First-principles data

Sr2CuCl4I2 (I4/mmm), at 4.5 GPa
functional: DFT (LDA)
volume: 26.6 Å³ per atom

ZrSi3O8 (C2/m)
functional: rigid-ion Morse (force field)
volume: 9.4 Å³ per atom

gamma-GaSe (R3m)
functional: r2SCAN+D3(BJ)
volume: 24.5 Å³ per atom
observed: GaSe (P63/mmc): volume 24.24 Å³/atom (diffraction)

VHf7Si8 (Pmmm)
functional: MS2
density of states within about 0.4 eV of the Fermi level: 0.495 states/eV per atom

Bi4Nb2Te5Se (P3m1), on the lattice of Bi4Sb2Te5Se
functional: DFT-PBE
density of states within about 0.4 eV of the Fermi level: 0.903 states/eV per atom

wurtzite CuI
functional: PET-OMat-S (machine-learned potential)
volume: 27.8 Å³ per atom
observed: volume 28.51 Å³/atom (diffraction)

TiWMoAl (F-43m)
functional: EAM (force field)
remark: without LO-TO splitting
highest zone-center phonon frequency: 282 cm⁻¹

Nb2Se2STe, two-dimensional structure, uniaxial ΔL/L0 = +2% along the in-plane direction orthogonal to a shortest lattice vector
functional: DFT-PBEsol
transverse strain in the plane: -0.886 %

LiMgSn (P63/mmc)
functional: DFT-PBE
theoretical band gap: 0.00 eV

Li2TaNbO6 (R-3), at 9 GPa
functional: DFT-PBE
mean electron effective mass: 0.65 electron masses

ordered Sc0.5Ga0.5N (P4/mmm)
functional: DFT-PBE
volume: 10.8 Å³ per atom

HfSnSSe3, two-dimensional structure, biaxial strain ε∥ = +3%
functional: DFT-HSE06
remark: doubtful
ionization potential: 6.53 eV

thiospinel CuTi2S4, biaxial ε∥ = -2%, (001) plane
functional: DFT (LDA)
remark: doubtful
density of states within about 0.4 eV of the Fermi level: 0.439 states/eV per atom

W2NbCrN4 (P3m1), +1% biaxial strain in the (0001) plane
functional: PET-OMat-S (machine-learned potential)
energy relative to the unstrained cell: 3.986 meV/atom
mean in-plane stress, positive in tension: 6.200 GPa

TaNbO5 (P2/m), biaxial ε∥ = -1.5%, (100) plane
functional: DFT-PBE
theoretical band gap: 2.84 eV

α-GaPO4 (P3121)
functional: DFT-PBE
volume: 13.6 Å³ per atom
observed: volume 12.60 Å³/atom (173 K, diffraction)

Rb2Sn2O5 (P4/mmm), uniaxial strain ∥ [100]: -2.4%
functional: DFT-PBE
lattice constant c: 9.366 Å
density: 5.376 g/cm³
mean distance to the nearest neighbour: 2.232 Å
shortest distance from Sn to its first shell of neighbours: 2.031 Å
longest distance from Sn to its first shell of neighbours: 2.073 Å
mean transverse strain: 1.020 %

HfN (P63/mmc)
functional: DFT-PBEsol
remark: doubtful
mean Fermi velocity: 5.057 10⁵ m/s

BaSrZr2O6 (Pmm2), under uniaxial strain of +3% in the [001] direction, other dimensions fixed
functional: MACE-MPA-0 (machine-learned potential)
energy relative to the unstrained cell: 7.602 meV/atom
uniaxial stress, positive in tension: 4.654 GPa

Ti2CrN3 (P-3m1)
functional: DFT-r2SCAN
volume: 9.4 Å³ per atom

ScPb2BiO6 (Amm2)
functional: SevenNet-0+D3(BJ) (machine-learned potential)
formation energy: -1.69 eV per atom

WMoS3Te (P3m1), biaxial ε∥ = +3%, (0001) plane
functional: PBE+D3(BJ)
volume: 19.8 Å³ per atom

Sr2HfZrO6 (P4/mcc)
functional: DFT-PBEsol
density: 6.605 g/cm³
mean distance to the nearest neighbour: 2.176 Å
lattice constant a: 5.726 Å
lattice constant c: 8.297 Å

Cu2InScO4 (P-3m1)
functional: MACE-MPA-0 (machine-learned potential)
shear modulus (Hill average): 36.15 GPa
Young's modulus (Hill average): 98.79 GPa
elastic constant C11: 175.5 GPa
elastic constant C12: 71.13 GPa
elastic constant C13: 86.01 GPa
elastic constant C33: 316.1 GPa

AuAg3 (Cmmm), +3% uniaxial strain along [001]
functional: EAM (force field)
energy relative to the unstrained cell: 3.931 meV/atom
uniaxial stress, positive in tension: 2.259 GPa

CdZnGa4O8 (C2/m), biaxial ε∥ = +1%, (001) plane
functional: HSE06@PBE
theoretical smallest direct gap: 2.266 eV

GeSi5 (P3m1)
functional: SevenNet-l3i5 (machine-learned potential)
volume: 20.9 Å³ per atom

WC-type MoN (P-6m2)
functional: revTPSS
remark: doubtful: it includes the strain energy of another functional's geometry
energy relative to the P63mc structure: 115.2 meV/atom

Cu3NbSe3S (R3m)
functional: DFT-PBEsol
theoretical band gap: 1.35 eV

ordered Ge0.3Si0.7 (R3m), biaxial ε∥ = +0.8%, (010) plane
functional: DFT-PBEsol
energy relative to the unstrained cell: 1.567 meV/atom
mean in-plane stress, positive in tension: 1.513 GPa

In5AlN5P (P3m1)
functional: DFT-PBEsol
volume: 16.0 Å³ per atom

β-Si3N4 (P63/m), -1% uniaxial strain along [1-100]
functional: GFN1-xTB (tight binding)
energy relative to the unstrained cell: 0.816 meV/atom
uniaxial stress, positive in tension: -2.289 GPa